Formula  Symmetry  Case  Theory  Volume [Å³ per atom]  expt.
zinc blende cadmium selenide  -  -  DFT (PBEsol)  28.2  CdSe (P63mc): volume = 28.05 Å³/atom (diffraction)
Zn₂STe  P-4m2  +2.4% equibiaxial strain in (001)  DFT (PBEsol)  23.8  -